Computed values

Formula & Space group & System & experiment & Theory & Result \\
\hline
TaV4Ni & Cmmm & - & - & PBEsol+DMFT & calculated VBM–CBM gap 0.00 eV \\
Pd9AgSn2 & P4/mmm & neutral Sn vacancy, 24-atom cell & - & r²SCAN+SOC & average DOS within approximately ±0.4 eV of the Fermi level 0.845 states/eV per atom \\
Ba2SrAu6 & P6/mmm & (10-10) surface, 7.1 Å film & - & PBEsol & average DOS within approximately ±0.2 eV of the Fermi level 0.287 states/eV per atom \\
La₂S₃ & C2/m & - & La2S3 (Pnma): volume 25.78 Å³/atom (diffraction) & PBEsol & average volume per atom 30.6 Å3/atom \\
SrPt₄As₆ & C2/c & - & - & HSE06 & calculated maximum bandgap in the neighbourhood of the Fermi energy 0.434 eV; calculated HOMO-LUMO gap 0.434 eV \\
Mg₄AlSn & P4/mmm & neutral missing Al atom (V_Al), 24-atom cell & - & r2SCAN & mean outward relaxation of the nearest neighbours around the defect 0.053 Å; largest displacement magnitude among host-lattice atoms 0.058 Å \\
MoPAs & C2/m & - & - & PBEsol & average volume per atom 15.3 Å3/atom \\
CoPt₄Cu₅ & P1̄ & - & - & MACE-MPA-0 (machine-learned potential) & shear modulus (VRH average) 62.44 GPa; E_Hill 167.6 GPa; ν (Hill average) 0.342; polycrystalline longitudinal sound velocity 4.272 km s⁻¹; transverse sound velocity vt of the polycrystalline aggregate 2.091 km s⁻¹; ΘD (elastic) 294.0 K \\